HSE06 hybrid DFT predicts that Zn4Ag4Bi3Sb (I4mm, tetragonal) (remark: doubtful: it relaxed to a cell whose proportions differ from the given one's by over 8%) has a V/N of 21.7 A^3/atom. r2SCAN meta-GGA gives Cu5SnSi (P4/mmm, tetragonal) a V/N of 13.9 A^3/atom. DFT (PBEsol) predicts that GaB3P2Sb2 (Amm2, orthorhombic) has a V/N of 16.5 A^3/atom. r2SCAN meta-GGA gives Pt10NiPd (C2/m, monoclinic) (remark: doubtful) a V/N of 15.1 A^3/atom. DFT (PBEsol) predicts that Pd3Ni3GeSi5 (P4mm, tetragonal) has a V/N of 12.9 A^3/atom. PET-OMat-S (machine-learned potential) gives SrCd2Pt (Cmcm, orthorhombic) a V/N of 24.8 A^3/atom. r2SCAN meta-GGA gives cinnabar-type cadmium(II) telluride a V/N of 31.5 A^3/atom. In the lab, CdTe (F-43m) shows a volume of 34.01 Å³/atom (diffraction). DFT (PBEsol) gives ordered Ba0.5Sr1.5ScO3 (C2, monoclinic) a V/N of 16.2 A^3/atom. DFT (PBEsol) predicts that Nb3Co8Pt (P3m1) (at 3 GPa) has a V/N of 11.9 A^3/atom. DFT (PBEsol) predicts that ordered Hf3Al0.5Ga0.5 (P-6m2, hexagonal) has a V/N of 19.5 A^3/atom. r2SCAN meta-GGA gives Zr8Ir5RhFe2 (Cm, monoclinic) a V/N of 17.8 A^3/atom. DFT (PBEsol) predicts that Ti3Mo (Imma, orthorhombic) has a V/N of 15.9 A^3/atom. vdW-DF2 gives Sr4AuHg3 (Pmm2, orthorhombic) a V/N of 33.7 A^3/atom. r2SCAN+rVV10 gives NbMoSe4 (R3m, rhombohedral) (at 1.5 gigapascals) a V/N of 20.6 A^3/atom. rev-vdW-DF2 predicts that CuAsO4 (C2/m) has a V/N of 11.0 A^3/atom. DFT (PBEsol) predicts that Ta2Nb3Hg (Cmmm) has a V/N of 17.8 A^3/atom.